{"formula": "GeAs2Te4", "sg": "R-3m", "case": "-1.2% uniaxial strain along [1-100]", "xc": "DFT (LDA)", "lowest q = 0 optical phonon frequency ν_opt (minus sign if imaginary) [cm^-1]": -30.63}
{"formula": "wurtzite ZnO", "sg": "P63mc", "case": "+6.75% shear strain between [0001] and [1-100]", "xc": "rSCAN", "computed band-gap energy [eV]": 1.22, "experiment": "unstrained ZnO (P63mc): band gap = 3.4 eV"}
{"formula": "ordered InP0.2As0.8", "sg": "R3m, no. 160", "xc": "DFT-r2SCAN", "remark": "doubtful: the gap is so narrow that the bands may be inverted", "CBM effective mass [m₀]": 0.02}
{"formula": "Ca4O3F2", "sg": "C2/m", "xc": "PET-OMAD-S (machine-learned potential)", "G_Hill [GPa]": 44.12, "polycrystalline Young's modulus (Hill) [GPa]": 112.0, "VRH Poisson's ratio": 0.269, "polycrystalline longitudinal sound velocity [km/s]": 6.797, "S-wave velocity of the polycrystalline material [km/s]": 3.820, "θD from the mean sound velocity [K]": 512.8}
{"formula": "ZrIrCuIn", "sg": "F-43m, no. 216", "xc": "PET-MAD-S 1.6 (machine-learned potential)", "remark": "without LO-TO splitting", "highest phonon wavenumber at q = 0 (without LO–TO splitting) [cm^-1]": 184}
{"formula": "Zr6C2N", "sg": "P-31m, no. 162", "xc": "DFT-PBEsol", "mean density of states in a window of roughly ±0.2 eV centred on EF [states/eV per atom]": 0.915}
{"formula": "C2BrNO", "sg": "P-1, no. 2", "case": "under an applied pressure of 3 GPa", "xc": "DD-PBE0", "computed minimum direct energy gap [eV]": 5.432}
{"formula": "La4Ti3O12", "sg": "R-3", "xc": "DFT-r2SCAN", "a-axis lattice constant [angstrom]": 5.562, "cell parameter along the c axis [angstrom]": 26.21, "ρ_calc [g/cm3]": 6.321, "mean nearest-neighbour distance [angstrom]": 2.020, "shortest center-to-vertex distance in the Ti coordination polyhedron [angstrom]": 1.862, "distance from Ti to its farthest first-shell neighbor [angstrom]": 2.100, "experiment": "a = 5.551, c = 26.178 Å (12R)"}
{"formula": "Al3Ga2N4As", "sg": "R3m, no. 160", "xc": "HSE12s", "computed band-gap energy [eV]": 0.00}
{"formula": "ThSe2Cl2", "sg": "C2/m, no. 12", "xc": "HSE06+D3(BJ)", "computed band-gap energy [eV]": 1.78}
{"formula": "MgYZnGa", "sg": "F-43m, no. 216", "case": "in the MgYAuGa lattice", "xc": "DFT-r2SCAN", "mean nearest-neighbour distance [angstrom]": 2.979, "average of the 8 shortest interatomic distances from the Zn site [angstrom]": 2.979}
{"formula": "W2IrRh", "sg": "P4/mmm, no. 123", "xc": "PET-OMat-S (machine-learned potential)", "formation energy from the elements [eV/atom]": -0.22}